| Crystal | Symmetry | System | Method | Result | experiment |
|---|---|---|---|---|---|
| monoclinic Ba2BiTaO6 | C2/m | niobium atom occupying a bismuth lattice site, 1 in 4 | DFT (r2SCAN) | lattice parameter a 10.41 Å; b lattice parameter 5.991 Å; c-axis length 6.073 Å; average distance from the dopant site to its 6 nearest neighbors 2.183 Å; change in average atomic volume -2.480 % | - |
| GaAlNAs | Cm | Sn substituting for Ga (next to 3 N), 1 in 9 | DFT (PBEsol) | lattice parameter a 13.42 Å; b lattice parameter 3.601 Å; c-axis length 8.508 Å; average distance from the dopant site to its 3 nearest neighbors 2.213 Å; change in average atomic volume 1.939 % | - |
| tetragonal SrPt2GaAl | I-4m2 | palladium atom occupying a platinum lattice site, 1 in 10 | DFT (r2SCAN) | lattice parameter a 4.229 Å; c-axis length 11.15 Å; average distance from the dopant site to its 5 nearest neighbors 2.597 Å; change in average atomic volume 0.137 % | - |
| orthorhombic Ta2Rh3Ni3 | Pmmm | - | DFT (PBEsol) | lattice parameter a 3.773 Å; b lattice parameter 3.780 Å; c-axis length 7.369 Å | - |
| MgTi3Co4 | R-3m | Ni substituting for Co (next to 6 Co, 1 Mg and 7 Ti), 1 in 16 | DFT (r2SCAN) | lattice parameter a 4.216 Å; c-axis length 20.67 Å; average distance from the dopant site to its 14 nearest neighbors 2.749 Å; change in average atomic volume 0.264 % | - |
| rocksalt stannous telluride | - | sulfur atom occupying a tellurium lattice site, 3.7% S | DFT (r2SCAN) | lattice parameter a 6.409 Å; average distance from the dopant site to its 6 nearest neighbors 3.132 Å; change in average atomic volume 1.543 % | - |
| tetragonal TlCdF2Cl | P4mm | bromine atom occupying a chlorine lattice site, 16.7% Br | r2SCAN+rVV10 | lattice parameter a 4.415 Å; c-axis length 5.373 Å; mean separation between the doped site and its nearest neighbour (NN) 2.638 Å; change in average atomic volume 1.238 % | - |
| monoclinic Cd5ZnTe6 | Pm | - | DFT (r2SCAN) | lattice parameter a 7.947 Å; b lattice parameter 4.578 Å; c-axis length 11.24 Å | - |
| orthorhombic barium trisulfide | P21212 | - | DFT (r2SCAN) | lattice parameter a 8.498 Å; b lattice parameter 10.05 Å; c-axis length 5.083 Å | a = 8.32, b = 9.64, c = 4.82 Å (diffraction, on the paper's own axes) |
| tetragonal Rb2PdAgF6 | I4/mmm | - | DFT (PBEsol) | lattice parameter a 6.111 Å; c-axis length 8.672 Å | - |
| ferroelectric lithium metaniobate | R3c | nickel atom occupying a lithium lattice site, 1 in 8 | DFT (r2SCAN) | lattice parameter a 5.138 Å; c-axis length 13.92 Å; average distance from the dopant site to its 6 nearest neighbors 2.084 Å; change in average atomic volume 0.287 % | - |
| theta-CuGa2 | - | - | DFT (r2SCAN) | lattice parameter a 2.815 Å; c-axis length 5.744 Å; ρ 7.403 g/cc; average distance from each atom to its closest neighbor 2.515 Å; shortest interatomic distance d_min 2.487 Å | a = 2.83, c = 5.839 Å (diffraction) |
| orthorhombic SrLuCuSe3 | Cmcm | tellurium atom occupying a selenium lattice site (5-fold site), 1 in 18 | DFT (r2SCAN) | lattice parameter a 4.060 Å; b lattice parameter 13.59 Å; c-axis length 10.47 Å; mean separation between the doped site and its nearest neighbour (NN) 2.595 Å; change in average atomic volume 1.227 % | - |
| monoclinic Y2OS2 | P21/c | phosphorus atom occupying a sulfur lattice site (5-fold site), 1 in 16 | DFT (r2SCAN) | lattice parameter a 8.333 Å; b lattice parameter 6.918 Å; c-axis length 6.822 Å; average distance from the dopant site to its 5 nearest neighbors 2.860 Å; change in average atomic volume 0.466 % | - |
| hexagonal W3MoSe4Te4 | P-6m2 | antimony atom occupying a molybdenum lattice site, 1 in 4 | r2SCAN+rVV10 | lattice parameter a 3.465 Å; c-axis length 27.19 Å; average distance from the dopant site to its 6 nearest neighbors 2.686 Å; change in average atomic volume 2.085 % | - |
| rhombohedral VMo2CrO6 | R3 | - | DFT (PBEsol) | lattice parameter a 4.614 Å; c-axis length 15.67 Å | - |
| rhombohedral indium trifluoride | R-3c | lead atom occupying an indium lattice site, under -1.5% of biaxial strain in the (0001) plane, 1 in 8 | DFT (PBEsol) | lattice parameter a 5.265 Å; c-axis length 14.91 Å; average distance from the dopant site to its 6 nearest neighbors 2.223 Å; change in average atomic volume 1.567 % | - |
| cubic YPd3Se4 | Pm-3n | - | DFT (r2SCAN) | lattice parameter a 6.992 Å | - |
| tetragonal MnFeSi4 | P4/mmm | lead atom occupying a silicon lattice site (next to 4 Mn and 1 Si), 1 in 36 | DFT (r2SCAN) | lattice parameter a 2.732 Å; c-axis length 10.29 Å; average distance from the dopant site to its 5 nearest neighbors 2.589 Å; change in average atomic volume 2.141 % | - |
| Ag2HgSnS3Se | Cm | - | DFT (r2SCAN) | lattice parameter a 14.59 Å; b lattice parameter 16.33 Å; c-axis length 8.292 Å | - |
| rhombohedral Ti2V3W | R-3m | - | DFT (r2SCAN) | lattice parameter a 5.110 Å; c-axis length 12.21 Å; ρ 7.804 g/cc; average distance from each atom to its closest neighbor 2.654 Å; Ti–neighbour distance averaged over the 16 closest atoms 3.004 Å | - |
| PdPbF6 | R-3m | - | DFT (r2SCAN) | lattice parameter a 7.287 Å; c-axis length 6.985 Å | - |
| Pt2Se3Te | C2/m | - | r2SCAN+rVV10 | lattice parameter a 12.34 Å; b lattice parameter 3.821 Å; c-axis length 12.33 Å; ρ 9.537 g/cc; average distance from each atom to its closest neighbor 2.545 Å; conventional unit-cell parameter β 115.2 deg | - |
| Cd2HgS3 | Cm | - | DFT (r2SCAN) | lattice parameter a 15.38 Å; b lattice parameter 4.176 Å; c-axis length 9.919 Å | - |
| trigonal Mg2ZnSb2 | P3m1 | gallium atom occupying a zinc lattice site, 1 in 9 | DFT (r2SCAN) | lattice parameter a 4.444 Å; c-axis length 7.268 Å; average distance from the dopant site to its 7 nearest neighbors 2.962 Å; change in average atomic volume 0.588 % | - |
| tetragonal LaMnIn5 | P4/mmm | - | DFT (PBEsol) | lattice parameter a 4.682 Å; c-axis length 7.633 Å; ρ 7.620 g/cc; average distance from each atom to its closest neighbor 2.924 Å; Mn–neighbour distance averaged over the 8 closest atoms 2.772 Å | - |
| trigonal HfTiSSe3 | P3m1 | arsenic atom occupying a selenium lattice site (site 6 of 6), 1 in 18 | r2SCAN+D3(BJ) | lattice parameter a 3.612 Å; c-axis length 23.91 Å; average distance from the dopant site to its 3 nearest neighbors 2.629 Å; change in average atomic volume -1.220 % | - |
| CaBe2Ge2-type TbIr2Si2 | - | - | DFT (PBEsol) | lattice parameter a 4.088 Å; c-axis length 9.767 Å; ρ 12.20 g/cc; average distance from each atom to its closest neighbor 2.524 Å; shortest interatomic distance d_min 2.349 Å | - |
| triclinic Mo3VS3Te5 | P1 | tantalum atom occupying a molybdenum lattice site (site 1 of 3), 1 in 6 | r2SCAN+rVV10 | lattice parameter a 3.431 Å; b lattice parameter 5.949 Å; c-axis length 13.72 Å; average distance from the dopant site to its 6 nearest neighbors 2.609 Å; change in average atomic volume 0.761 % | - |
| SrSnO3 | Imma | Hf substituting for Sr, 1 in 8 | DFT (r2SCAN) | lattice parameter a 5.789 Å; b lattice parameter 8.128 Å; c-axis length 5.760 Å; average distance from the dopant site to its 5 nearest neighbors 2.110 Å; change in average atomic volume 2.167 % | - |
| cubic TiNbCo6 | Fm-3m | zirconium atom occupying a titanium lattice site, 1 in 4 | DFT (r2SCAN) | lattice parameter a 7.179 Å; average distance from the dopant site to its 12 nearest neighbors 2.596 Å; change in average atomic volume 1.432 % | - |
| rhombohedral V8W5 | R-3m | - | DFT (r2SCAN) | lattice parameter a 4.938 Å; c-axis length 26.63 Å | - |